Compound  Symmetry  Case  Theory  Remark  Result  experiment
monoclinic Zn₅HgTe₆  Cm  (010) surface, 19.5 Å film  DFT (PBEsol)  -  specific surface energy 0.33 J m⁻²  -
zinc-blende CdSe  F4̄3m  neutral Cd interstitial, 32-atom cell  DFT (r2SCAN)  -  maximum host-atom displacement Δr_max 0.222 angstrom  -
trigonal YLaO₃  P3m1  (112̄0) surface, 5.7 Å film  PBE0@PBE  -  valence band maximum below the vacuum level 5.41 eV  -
monoclinic Li₄RbCsI₆  C2/m  -  DFT (r2SCAN)  -  electron effective mass 0.33 mₑ  -
Ni3Cd2Sn2  C2/m  (001) surface, 9.8 Å film  DFT (PBE)  -  density of states N(E) averaged over approximately EF ± 0.2 eV 0.710 states/eV per atom  -
tetragonal Au  I4/mmm  substitutional Zn, under +1.6% of biaxial strain in the (001) plane, 1 in 27  DFT (PBE)  doubtful: it includes the strain energy of another functional's geometry  substitution energy E_sub -0.34 eV  -
monoclinic ordered InBr₀.₅Cl₀.₅  Pm  -  HSE06@PBE  -  calculated energy gap 1.52 eV  -
monoclinic Na₂Sb₂Te₃Se  Pm  -  DFT-LDA  -  energy of mixing ΔE_mix (reference states: NaSbTe₂ and NaSbSe₂, both in space group R3̄m) 7.477 meV per atom  -
trigonal AlInNSb  P3m1  neutral Al on the Sb site, 36-atom cell, from the pure elements  DFT (PBEsol)  -  formation enthalpy 0.79 eV  -
CsCl-type HgLi  -  neutral Hg vacancy, 32-atom cell  DFT (PBEsol)  -  density of states N(E) averaged over approximately EF ± 0.4 eV 0.314 states/eV per atom  -
α-SnO  P4/nmm  sheet, 1 layer  PBE+rVV10L  -  calculated energy gap 2.98 eV  SnO (P4/nmm): optical gap 4.2 eV (nanostructure, 1 layer, electron energy-loss onset)
monoclinic PtSnSe₄  P2/m  isolated sheet, 1 layer  MACE-MPA-0 (machine-learned potential)  doubtful: it includes the strain energy of another functional's geometry  enthalpy of formation -0.34 eV per atom  -